Compound  Symmetry  Case  expt.  Theory  Calculated smallest direct gap [eV]
CuBiCl4  C2/m  -  -  r2SCAN+D3(BJ)  0.868
SiO2  P6422  +1.2% uniaxial strain along [1-100]  unstrained SiO2 (P42/mnm): optical gap = 8.75 eV (single crystal, 290 K, optical absorption threshold)  HSE06@PBE  7.581